DFT results

- monoclinic SnGe2N4 [P2_1/m, no. 11], (100) biaxial strain, ε = -1%: PBEsol elastic strain energy 2.286 meV per atom, direction-averaged in-plane stress σ_ip (positive for tension) -2.548 GPa
- monoclinic GeSi2N4 [Cc, no. 9]: GLLB-SC theoretical min. direct gap 5.137 eV
- rhombohedral Ge2HfZrO6 [R3m, no. 160]: SevenNet-0 (machine-learned potential) min. optical phonon freq. at Γ (imag. as negative) 71.49 cm-1
- monoclinic HgGaSeTe [C2, no. 5], at the lattice parameters of InGaSeTe: HSE06@PBE theoretical min. direct gap 1.797 eV
- Ti2NbCN2 [Imm2]: WC density of states within about 0.2 eV of the Fermi energy 0.368 states/eV per atom
- TaWMoS6, 2D slab, ε_biax = +1.2% in plane: rev-vdW-DF2 density of states within about 0.2 eV of the Fermi energy 0.275 states/eV per atom
- hexagonal tantalum carbide [P-6m2, no. 187], at the lattice parameters of TaN: PBE density of states within about 0.2 eV of the Fermi energy 0.751 states/eV per atom, mean magnitude of the group velocity on the Fermi surface 4.020 10⁵ m/s
- AlSbP2Br2 [P2/m], at 3 GPa: PBEsol mean atomic volume 21.9 Å^3/atom
- monoclinic Ge2Sb2Se2Te3 [Cm, no. 8]: PET-OMat-S (machine-learned potential) min. optical phonon freq. at Γ (imag. as negative) -93.25 cm-1
- monoclinic Ta2Nb3C5 [C2/m, no. 12]: LDA density of states within about 0.2 eV of the Fermi energy 0.325 states/eV per atom
- rock-salt lead telluride [Fm-3m, no. 225], -1.2% uniaxial deformation along [001]: PBE min. optical phonon freq. at Γ (imag. as negative) 34.12 cm-1
- hexagonal MnNiP [P-62m, no. 189], (11-20) biaxial strain, ε = +1.6%: PET-OMat-S (machine-learned potential) mean atomic volume 11.5 Å^3/atom
- CuPt-ordered InGaAs2, (0001) biaxial strain, ε = +2.4%: PBE min. optical phonon freq. at Γ (imag. as negative) 49.55 cm-1
- monoclinic MoV3O8 [Cm, no. 8], under 12 GPa pressure: vdW-DF-C09 mean atomic volume 10.7 Å^3/atom
- orthorhombic Mg2LuB6 [Cmmm, no. 65]: PET-OMat-S (machine-learned potential) mean atomic volume 10.2 Å^3/atom
- cubic terbium arsenide [Fm-3m, no. 225], -0.5% uniaxial deformation along [110]: MACE-MPA-0 (machine-learned potential) mean atomic volume 25.1 Å^3/atom [experiment: unstrained TbAs (Fm-3m): volume 24.73 Å³/atom (diffraction)]
- tetragonal Al3AsSb2 [I-4m2, no. 119]: PET-OMAD-S (machine-learned potential) ΔE_f -0.20 eV atom⁻¹
- ruthenium(III) bromide, 2D slab: HSEsol magnetization M 0.25 μ_B/atom
- tetragonal HfWC2 [P4/mmm, no. 123], at the lattice parameters of HfTiC2: PET-OMAD-S (machine-learned potential) elastic stiffness c44 111.9 GPa, polycrystalline Poisson's ratio ν (Hill average) 0.279, longitudinal sound velocity v_l (polycrystalline) 5.795 km s⁻¹, transverse acoustic velocity v_T in polycrystalline form 3.207 km s⁻¹, elastic-constant Debye temperature T_D 475.7 K
- LiScBi2O7 [C2]: SevenNet-0 (machine-learned potential) ΔE_f -1.53 eV atom⁻¹
- hexagonal WRh3 [P6_3/mmc, no. 194]: PBE ρ_calc 14.25 g/cm3, nearest-neighbor distance averaged over all atoms 2.703 angstrom, unit-cell parameter a 5.505 angstrom, unit-cell edge length c 4.375 angstrom, mean distance d_avg of the 12 nearest atoms from the W site 2.728 angstrom [experiment: a = 5.453, c = 4.35 Å (MgCd3 type, ordered by annealing at 1200 C, X-ray diffraction)]
- rhombohedral InGa2AlO6 [R3, no. 146]: LDA bulk modulus 222 GPa
- orthorhombic Cr3AlB4 [Pmmm, no. 47]: PET-OMat-S (machine-learned potential) mean atomic volume 8.7 Å^3/atom [experiment: volume 8.83 Å³/atom (diffraction)]
- hexagonal magnesium sulfide [P6_3mc, no. 186]: PBE ΔE_f -1.43 eV atom⁻¹ [experiment: MgS (Fm-3m): formation enthalpy -346 kJ/mol (298.15 K)]
- orthorhombic Ga4As3Bi [Pmm2, no. 25], (001) biaxial strain, ε = -1.5%: LAK density of states within about 0.2 eV of the Fermi energy 0.005 states/eV per atom
- orthorhombic CuGaAl [Fmmm, no. 69]: PBEsol density of states within about 0.2 eV of the Fermi energy 0.325 states/eV per atom
- cassiterite (tin dioxide): r2SCAN (remark: without LO-TO splitting) highest-frequency Γ mode without LO–TO splitting 765 cm-1 [experiment: highest zone-centre phonon 776 cm⁻¹ (rutile, single crystal, B2g, Raman)]
- monoclinic copper(II) bromide [C2/m, no. 12], (001) biaxial strain, ε_∥ = +1.6%, ε_⊥ = 0: r²SCAN+D3(BJ) density of states within about 0.2 eV of the Fermi energy 0.734 states/eV per atom, mean magnitude of the group velocity on the Fermi surface 3.187 10⁵ m/s, elastic strain energy 2.765 meV per atom, direction-averaged in-plane stress σ_ip (positive for tension) 1.175 GPa
- monoclinic Ga4S3Te3 [C2/m, no. 12], at the lattice parameters of Sb4S3Te3: r²SCAN+rVV10 nearest-neighbor distance averaged over all atoms 2.561 angstrom, average first-shell bond length around the Ga site 2.681 angstrom
- vacancy-ordered double perovskite cesium hexaiodostannate, +2% uniaxial deformation along [001]: r2SCAN theoretical min. direct gap 0.414 eV
- trigonal InGa2YN4 [P3m1, no. 156]: PET-MAD-S 1.6 (machine-learned potential) bulk modulus 143 GPa
- hexagonal close-packed titanium: AM05 longitudinal sound velocity v_l (polycrystalline) 6.101 km s⁻¹, transverse acoustic velocity v_T in polycrystalline form 2.984 km s⁻¹, elastic-constant Debye temperature T_D 389.0 K [experiment: longitudinal speed of sound 6070 m/s, or 6.07 km/s (298 K), transverse speed of sound 3.12 km/s, Debye temperature 425 K (calorimetric, from low-temperature specific heat, critically selected value)]